Computed values

* B1 Be2 F2 K1 O3 [R32], at a pressure of 20 GPa: DFT (LDA) average volume per atom 7.8 Å3/atom; vs lab value: B1 Be2 F2 K1 O3 (R32) at ambient pressure: volume 11.78 Å³/atom (diffraction)